Simulation summary

## α-cobalt in #194
DFT-LDA results
net magnetization: 1.5 Bohr magnetons per atom
experiment: saturation moment per atom = 1.71 μB

## NaTiSSe in Pmm2, +3% biaxial strain in the (001) plane
DFT-LDA results
net magnetization: 0.2 Bohr magnetons per atom

## RbEu2Ta3O10 in #123
PBE+U results
net magnetization: 0.9 Bohr magnetons per atom

## NaLiNiF4 in P4122
PBE+U results
net magnetization: 0.3 Bohr magnetons per atom

## Mn2NH in #166, same cell size and shape as Mn2NF
r2SCAN meta-GGA results
net magnetization: 2.3 Bohr magnetons per atom

## Fe2Co3Ni3 in #115, +1.5% [110]/[001] shear strain
DFT (PBEsol) results
net magnetization: 1.5 Bohr magnetons per atom

## Ca2MnCoO6 in #123
DFT-LDA results
net magnetization: 0.5 Bohr magnetons per atom

## GaVAs2I2 in #8
PBE+D3(BJ) results
net magnetization: 0.1 Bohr magnetons per atom

## CrTaTe4 in #10, AFM, alternating (001) planes
vdW-DF-cx results
net magnetization: 0.0 Bohr magnetons per atom

## RbCoAs3O9 in #1
r2SCAN meta-GGA results
net magnetization: 0.2 Bohr magnetons per atom

## ScV3As5 in #189, at a pressure of 6 GPa
revPBE results
net magnetization: 0.3 Bohr magnetons per atom

## CoCl2 in P-3m1, on the lattice of CoBr2
rev-vdW-DF2 results
net magnetization: 1.0 Bohr magnetons per atom

## Mn2FePd3 in Cmmm, +5.4% shear strain between [100] and [001]
LAK results
net magnetization: 2.0 Bohr magnetons per atom

## MgCd2MnS4 in #6, +1.8% [100]/[001] shear strain
HSE06 hybrid DFT results
net magnetization: 0.6 Bohr magnetons per atom

## CoFe in #65
DFT (PBE) results
net magnetization: 2.2 Bohr magnetons per atom
experiment: CoFe (Pm-3m): saturation moment per atom = 2.42 μB (ordered alloy)

## PbVS3 in #194
DFT-LDA results
net magnetization: 0.1 Bohr magnetons per atom

## Fe3Sn in #221
DFT (PBE) results
net magnetization: 1.7 Bohr magnetons per atom
experiment: Fe3Sn (P63/mmc): net moment = 1.7 μB/atom (at 2 K, by SQUID magnetometry, on a single crystal)

## HfVS4 in #187, ferromagnetically ordered
r2SCAN meta-GGA results
net magnetization: 0.2 Bohr magnetons per atom

## WFe in #65, +2% uniaxial deformation along [001], cell otherwise fixed
revPBE results
net magnetization: 0.0 Bohr magnetons per atom

## CrNi3 in I4/mmm, at 6 GPa
BLYP results
net magnetization: 0.3 Bohr magnetons per atom

## Ca2IrMnO6 in #14
PBE+U results
net magnetization: 0.2 Bohr magnetons per atom

## BaCaFeNbO6 in F-43m
DFT (PBE) results
remark: doubtful
net magnetization: 0.5 Bohr magnetons per atom

## chromium arsenide (CrAs) in #194
DFT (PBE) results
net magnetization: 1.2 Bohr magnetons per atom
experiment: CrAs (zincblende, F-43m): saturation moment per atom = 1.5 μB (film, 300 K, epitaxial on GaAs(001), field in plane, SQUID magnetometry)

## TaFe2 in #227
DFT-LDA results
net magnetization: 0.4 Bohr magnetons per atom

## Na2Mn5O10 in #2
PBE+U results
net magnetization: 1.0 Bohr magnetons per atom

## CsRbMnF6 in F-43m
r2SCAN meta-GGA results
net magnetization: 0.3 Bohr magnetons per atom

## MnFe in #221, uniaxially strained by +3% along [111]
DFT-LDA results
net magnetization: 1.5 Bohr magnetons per atom

## Y2Mn2O7 in Fd-3m, +0.75% biaxial strain in the (001) plane
SCAN results
net magnetization: 0.5 Bohr magnetons per atom
experiment: unstrained Y2Mn2O7 (Fd-3m): saturation moment per atom = 0.4818 μB (powder, 5 K, magnetization versus field)

## Al2RuFeO6 in #146, +2.25% biaxial strain parallel to (0001), zero out-of-plane strain
DFT (PBEsol) results
remark: doubtful
net magnetization: 0.3 Bohr magnetons per atom

## L10 iron platinum, +0.5% biaxial strain parallel to (001)
SCAN results
net magnetization: 1.8 Bohr magnetons per atom
experiment: unstrained FePt (P4/mmm): net moment = 1.7 μB/atom

## lithium iron nitride (Li3FeN2) in #72, at a pressure of 4 GPa
RPBE results
net magnetization: 0.2 Bohr magnetons per atom

## Mn2S3O9 in #176
r2SCAN meta-GGA results
net magnetization: 0.6 Bohr magnetons per atom